Computed values

Cu4AuHf (space group F-43m, #216) / WC (remark: without LO-TO splitting) / highest zone-center phonon: 362 cm⁻¹
GeBi2Te4 (space group R-3m, #166), ε_[1-100] = -3.6%, uniaxial / rVV10 (remark: without LO-TO splitting) / highest zone-center phonon: 144 cm⁻¹; vs expt.: unstrained GeBi2Te4 (R-3m): highest zone-centre phonon = 152 cm⁻¹ (single crystal, 300 K, Raman scattering)
SnZn2SiO6 (space group R3, #146), (11-20)-plane biaxial strain: +1.2% / PBEsol (remark: without LO-TO splitting) / highest zone-center phonon: 727 cm⁻¹
CdZn4O5 (space group R3m), +1% biaxial strain in the (0001) plane / PBEsol (remark: without LO-TO splitting) / highest zone-center phonon: 558 cm⁻¹
Li3RuLa2 (space group R-3m, #166) / SevenNet-0 (machine-learned potential) (remark: without LO-TO splitting) / highest zone-center phonon: 465 cm⁻¹
GaMg3 (space group Pm-3m, #221) / PBEsol (remark: without LO-TO splitting) / highest zone-center phonon: 274 cm⁻¹
Ga2ZnSrO5 (space group C2, #5) / r²SCAN+D4 (remark: without LO-TO splitting) / highest zone-center phonon: 788 cm⁻¹
MgHgGe2As4 (space group I-4) / vdW-DF2 (remark: without LO-TO splitting) / highest zone-center phonon: 268 cm⁻¹
FeIr4 (space group R-3m, #166) / PET-OMat-S (machine-learned potential) (remark: without LO-TO splitting) / highest zone-center phonon: 273 cm⁻¹
Sn2Pb3Si3 (space group Cmm2), +0.5% biaxial strain in the (001) plane / r2SCAN (remark: without LO-TO splitting) / highest zone-center phonon: 364 cm⁻¹
Au5Se (space group P-62m, #189) / MACE-MPA-0 (machine-learned potential) (remark: without LO-TO splitting) / highest zone-center phonon: 105 cm⁻¹
Cu2BeCl4 (space group I-42m, #121), pressurized to 4 GPa / PET-OMat-S (machine-learned potential) (remark: without LO-TO splitting) / highest zone-center phonon: 555 cm⁻¹
WTa3 (space group Fm-3m, #225), same cell size and shape as V3W / r2SCAN (remark: without LO-TO splitting) / highest zone-center phonon: 259 cm⁻¹
Heusler Co2MnSb (space group Fm-3m), at 1.5 GPa / HSE06 (remark: without LO-TO splitting) / highest zone-center phonon: 241 cm⁻¹
ZnLaPO (space group R-3m, #166), [11-20] axis strained by -4.5%, remaining dimensions unchanged / PBEsol (remark: without LO-TO splitting) / highest zone-center phonon: 414 cm⁻¹
AlZn3Mg2 (space group R-3m, #166), (0001)-plane biaxial strain: -0.8% / r2SCAN (remark: without LO-TO splitting) / highest zone-center phonon: 352 cm⁻¹
Al2ZnSc3 (space group P4/mmm, #123), (110)-plane biaxial strain: -1.5% / MACE-MPA-0 (machine-learned potential) (remark: without LO-TO splitting) / highest zone-center phonon: 290 cm⁻¹
BaPt4Ga (space group F-43m) / HSE06 (remark: without LO-TO splitting) / highest zone-center phonon: 207 cm⁻¹
InAgSe2 (space group R-3m, #166), (11-20)-plane biaxial strain: +1.5% / MACE-MPA-0 (machine-learned potential) (remark: without LO-TO splitting) / highest zone-center phonon: 140 cm⁻¹; vs expt.: unstrained InAgSe2 (I-42d): highest zone-centre phonon = 219 cm⁻¹ (single crystal, polarised far-infrared reflectivity at room temperature)
Nb2SrBa3O9 (space group P-3m1, #164) / SevenNet-0+D3(BJ) (machine-learned potential) (remark: without LO-TO splitting) / highest zone-center phonon: 802 cm⁻¹
VSi2 (space group Fddd, #70), -1.5% (100) biaxial strain, out-of-plane dimension fixed / PBEsol (remark: without LO-TO splitting) / highest zone-center phonon: 506 cm⁻¹
TiMgO3 (space group Cmcm, #63) / rigid-ion Morse (force field) (remark: without LO-TO splitting) / highest zone-center phonon: 789 cm⁻¹; vs expt.: TiMgO3 (R-3): highest zone-centre phonon = 714 cm⁻¹ (powder, 293 K, Raman spectroscopy)
MgCd2S2Se (space group I-4m2) / PBEsol (remark: without LO-TO splitting) / highest zone-center phonon: 337 cm⁻¹
Au4Si (space group I-42m), -4.5% uniaxial strain along [110] / LDA (remark: without LO-TO splitting) / highest zone-center phonon: 353 cm⁻¹
MgBaTe2 (space group Cmcm, #63) / SevenNet-l3i5 (machine-learned potential) (remark: without LO-TO splitting) / highest zone-center phonon: 225 cm⁻¹
LuSbO4 (space group I4_1/a, #88) / MACE-MPA-0 (machine-learned potential) (remark: without LO-TO splitting) / highest zone-center phonon: 700 cm⁻¹
Ba2CdSe2F2 (space group P-4m2) / LDA (remark: without LO-TO splitting) / highest zone-center phonon: 300 cm⁻¹
Mg3GeO (space group Pm-3m, #221) / SOGGA (remark: without LO-TO splitting) / highest zone-center phonon: 429 cm⁻¹
Mg2Zr2Hg (space group I4/mmm) / HSE06 (remark: without LO-TO splitting) / highest zone-center phonon: 252 cm⁻¹
RbAsCl3F (space group P1), -3% biaxial strain in the (001) plane / PBEsol (remark: without LO-TO splitting) / highest zone-center phonon: 598 cm⁻¹
Mg2SrH6 (space group P4/mmm, #123), pressurized to 12 GPa / optB86b-vdW (remark: without LO-TO splitting) / highest zone-center phonon: 2241 cm⁻¹
Ba2SbNbO6 (space group C2/m, #12) / r2SCAN (remark: without LO-TO splitting) / highest zone-center phonon: 733 cm⁻¹